| crystal | space group | case | functional | calculated direct gap E_g,dir [eV] | experimental value |
|---|---|---|---|---|---|
| Sr4ZrTi3O12 (strontium zirconium titanium oxide) | Pmmm | at 4 GPa | HSE06 hybrid DFT | 3.695 | - |
| Cd2HfGeO6 | R3 | at 4 GPa | HSE06 hybrid DFT | 3.921 | - |
| CsKTeCl6 | F-43m | +3% biaxial strain in the (111) plane | DFT (PBE) | 2.788 | - |
| strontium titanium trioxide | Amm2 | - | GW (G₀W₀@PBE) | 3.986 | SrTiO3 (perovskite, Pm-3m): smallest direct gap 3.75 eV (ellipsometry) |
| beta-quartz silicon(IV) oxide | - | - | PBE+D3 | 5.745 | SiO2 (P42/mnm): optical gap 8.75 eV (single crystal, 290 K, optical absorption threshold) |
| Li2TaNbO6 (lithium tantalum niobium oxide) | R3 | - | PBE0@PBE | 6.753 | - |
| lanthanum aluminium oxide | P3m1 | - | RPBE | 2.283 | LaAlO3 (perovskite, R-3c): band gap 5.6 eV |
| Ga2SeS | P3m1 | - | HSE06@PBE | 1.754 | - |